Formula & Space group & System & Theory & Remark & Result & experiment \\
\hline
BrMoTe4 & P-1, no. 2 & - & r²SCAN+rVV10 & doubtful & electron effective mass 0.44 m_e & - \\
ZrGeSb & P4/nmm & +4.5% shear strain between [100] and [001] & GGA-PBE & - & computed band gap 0.00 eV & - \\
HfO4Ti & Pnc2, no. 30 & using the SnHfO4 cell parameters & HSEsol & - & computed band gap 4.42 eV & HfO4Ti (orthorhombic, Pbcn): optical gap 3.42 eV (film, annealed, indirect allowed transition, XPS Hf:Ti 0.38:0.62, optical absorption) \\
Al7GaN8 & Cm, no. 8 & - & mBJ & - & electron effective mass 0.33 m_e & - \\
rock-salt LaTe & - & - & GGA-PBE & - & volume 34.0 Å³/atom & volume 32.91 Å³/atom (diffraction) \\
Re2Zn & I4/mmm, no. 139 & using the Re2Al cell parameters & GGA-PBE & without LO-TO splitting & highest zone-center phonon 222 cm-1 & - \\
RbTaO3 & Pm-3m & - & r²SCAN+D3(BJ)-ATM & - & energy relative to the Amm2 structure 1.79 meV/atom & - \\
MnNiP & Pnma, no. 62 & - & GGA-PBEsol & - & magnetic moment 0.72 μB/atom & - \\